Simulation summary

compound	symmetry	case	experiment	theory	result
ordered In0.5Ga0.5Se	R3m	+2% biaxial strain in the (0001) plane, other dimensions held	-	PET-MAD-S 1.6+D3(BJ) (machine-learned potential)	E_strained − E_unstrained 6.916 meV/atom; avg. in-plane stress (+ = tension) 1.926 GPa
Pb4SSe3	I4/mmm	+2.25% uniaxial strain along [001]	-	PBEsol	E_strained − E_unstrained 5.317 meV/atom; stress along the uniaxial loading direction (positive for tension) 2.640 GPa
Ga4Al4N7P	Cm	-1.2% biaxial strain in the (010) plane	-	PBEsol	mean atomic volume 11.7 Å³ per atom
ordered ZnS0.5Se0.5	P3m1	+1% biaxial strain in the (0001) plane, other dimensions held	-	PBE+U	mh* (harmonic average over directions) 0.357 m_e; E_strained − E_unstrained 1.908 meV/atom; avg. in-plane stress (+ = tension) 1.432 GPa
ordered Cs0.25Rb0.75H	Pm-3m	+1.5% uniaxial strain along [110], other dimensions held	-	PBE	E_strained − E_unstrained -0.022 meV/atom; stress along the uniaxial loading direction (positive for tension) 0.312 GPa
ordered Ta0.5Nb0.5C	R-3m	-	-	PBE	a 3.169 Å; lattice parameter c 31.04 Å; density 10.99 g cm⁻³; mean distance to the closest neighbouring atom 2.234 Å
baddeleyite-type TaNO	-	-3% biaxial strain in the (001) plane	-	PBE	first-shell O bond distance (max.) 2.207 Å; strain along the (001) plane normal 2.452 %
hexagonal diamond elemental silicon	-	-0.5% uniaxial strain along [1-100]	unstrained Si (4-layer polytype, P63/mmc): band gap 1.2 eV (optical transmission)	PW91	theoretical Eg 0.40 eV
Bi2Se3	-	sheet	-	PBE+D3(BJ)	average two-dimensional elastic modulus E2D 65.41 N/m
CsI	Fm-3m	-	CsI (CsCl type, Pm-3m): band gap 6.1 eV	HSE06@PBE	theoretical Eg 4.81 eV
Nb3VS4Se4	P3m1	-	-	PBE+D3(BJ)	formation energy per atom -0.95 eV atom⁻¹
Ru4GeSi3	R3	+1.2% uniaxial strain along [0001]	-	r²SCAN	mean atomic volume 13.5 Å³ per atom